- sodium bromide Na₃Br (P4/nmm, no. 129): r2SCAN+rVV10 volume per atom 33.0 A^3/atom
- MgB₈O₆ (R3̄m, no. 166): DFT-r2SCAN enthalpy of formation -1.65 eV per atom
- YPt3H (R3m): DFT-PBEsol volume per atom 14.2 A^3/atom
- Li6BaAl (R-3m): DFT-r2SCAN volume per atom 25.6 A^3/atom
- AuSnAs (P213): isotropic Eliashberg theory in PBEsol superconducting Tc within the isotropic approximation to Eliashberg theory 0.0 K
- Cu3In2Ga (P6/mmm): DFT-PBEsol density 7.93 g cm⁻³, Fermi-level density of states 0.32 per eV per atom
- LuBa₂RbSi₂O₈ (C2/c, no. 15): DFT-r2SCAN mean linear thermal expansion coefficient at 300 K within the full quasi-harmonic approximation (r2SCAN) 12.2 ×10⁻⁶ K⁻¹, fraction of the positive contribution to thermal expansion canceled by modes with negative Grüneisen parameters at 300 K (r2SCAN) 0.0 %, absolute deviation of the average CLTE at 300 K from 17 × 10⁻⁶/K, calculated with r²SCAN 5.5 ×10⁻⁶ K⁻¹
- ZnGeCl4 (P21/c): r2SCAN+D4 static dielectric constant ε0 9.4
- intermetallic NaTmHg₂Tl₄ (P4/mmm, no. 123): DFT-r2SCAN density 11.48 g cm⁻³, decomposition energy (negative if stable) 67 meV per atom, Fermi-level density of states 0.45 per eV per atom
- La₂CaGeCl₄ (P3̄m1, no. 164): r2SCAN+rVV10 magnetization M 0.00 μB/atom
- calcium thallium antimonide Ca₂Tl₅Sb (P4/mmm, no. 123): DFT-r2SCAN density 8.94 g cm⁻³, decomposition energy (negative if stable) 105 meV per atom, atomization energy per atom 2.49 eV per atom, Fermi-level density of states 0.58 per eV per atom
- CsCl-type CaPd (Pm-3m): isotropic Eliashberg theory in PBEsol superconducting Tc within the isotropic approximation to Eliashberg theory 0.0 K
- intermetallic NaLi₂Pd₃ (R3m, no. 160): DFT-PBEsol phonon contribution to the resistivity at T = 300 K along the best-conducting axis 4.92 μΩ·cm, ρ_max/ρ_min over crystal directions 5.74, phonon-limited electrical resistivity at 77 K from the Ziman formula 1.29 μΩ·cm, phonon-limited (1/ρ)(dρ/dT) at T = 300 K 0.35 % per K, electron mean free time in the Drude model at 300 K 29.0 fs, plasma frequency (PBEsol) 4.99 eV
- ZnGeN₂ (Pmc2₁, no. 26): DFT-r2SCAN density 6.09 g cm⁻³, decomposition energy (negative if stable) 27 meV per atom, atomization energy per atom 4.04 eV per atom
- lithium chromium fluoride Li₃CrF₆ (Pna2₁, no. 33): r2SCAN+U density 3.14 g cm⁻³, decomposition energy (negative if stable) -13 meV per atom
- terbium iron nitride Tb₃Fe₂N₅ (Immm, no. 71): DFT-r2SCAN (remark: 4f moments left out) magnetization M 0.00 μB/atom
- KFeSe2 (I-4m2): DFT-r2SCAN (remark: or more) mh* along the heaviest direction 50 m₀
- intermetallic KAgBi₃ (I4mm, no. 107): DFT-r2SCAN magnetization M 0.00 μB/atom
- La2Th (P-3m1): linear response in LDA maximum Stoner product Iχ_0 0.57
- chromium chloride CrCl₃ (P6₃/mcm, no. 193): DFT-HSE06 calculated Eg (direct) 4.05 eV; vs lab value: CrCl3 (monoclinic layered, C2/m): optical gap = 3.1 eV (optical transmission)
- CaSnN2 (R-3m): DFT-r2SCAN conduction-band effective mass 0.21 m₀
- CaTh2CN2 (P-3m1): DFT-HSE06 calculated bandgap 0.68 eV
- CsKTa2S6 (P1): DFT-r2SCAN enthalpy of formation -1.34 eV per atom
- intermetallic LiHg₃ (P6₃/mmc, no. 194): DFT-r2SCAN r2SCAN electron-phonon resistivity at 300 K in the lowest-resistivity direction 24.29 μΩ·cm, resistivity anisotropy ρ_max/ρ_min (r2SCAN) 1.36, phonon contribution to the resistivity at 77 K (Ziman formula, r2SCAN meta-GGA) 7.07 μΩ·cm, phonon-limited temperature coefficient of resistivity α (r2SCAN, 300 K) 0.34 % per K, electron mean free time in the Drude model at 300 K 3.8 fs, r2SCAN plasma frequency 6.58 eV
- intermetallic Ti₄Cd₉Ga₃ (P4/mmm, no. 123): r2SCAN+rVV10 (remark: the magnetic order is undecided) site magnetic moment (max.) 0.33 Bohr magnetons, magnetization 0.00 T, Fermi-level spin polarization magnitude 0.0 %, energetic preference for ferromagnetism over the lowest-lying alternative ordering -2 meV per magnetic atom
- Y₂NH₂ (P3̄m1, no. 164): DFT-PBEsol phonon contribution to the resistivity at T = 300 K along the best-conducting axis 23.81 μΩ·cm, ρ_max/ρ_min over crystal directions 1.12, phonon-limited electrical resistivity at 77 K from the Ziman formula 2.43 μΩ·cm, phonon-limited (1/ρ)(dρ/dT) at T = 300 K 0.434 % per K, electron mean free time in the Drude model at 300 K 13.8 fs, plasma frequency (PBEsol) 3.71 eV
- SiN (Cmc21): DFT-HSE06 calculated Eg (direct) 3.29 eV
- lithium palladium hydride Li₂PdH₂ (I4/mmm, no. 139): DFT-HSE06 calculated bandgap 0.00 eV
- rubidium scandium oxide RbScO₂ (R3̄m, no. 166): DFT-HSE06 magnetization M 0.00 μB/atom
- intermetallic LiTiNi₂ (Fm3̄m, no. 225): DFT-PBEsol calculated bandgap 0.00 eV
- BaTeO₃ (P2₁/m, no. 11): DFT-r2SCAN conduction-band density of states effective mass 4.36 m₀, electron effective mass in the lightest direction 1.45 m₀, electron effective mass in the heaviest direction 10.58 m₀, CB to CB+1 separation ΔE at the CBM k-point 1.25 eV, m*_DOS,h 5.27 m₀, minimum eigenvalue of the hole effective-mass tensor 0.65 m₀
- Pt3Ge2 (Cmcm): DFT-r2SCAN density 14.99 g cm⁻³, decomposition energy (negative if stable) 10 meV per atom, atomization energy per atom 5.40 eV per atom, Fermi-level density of states 0.36 per eV per atom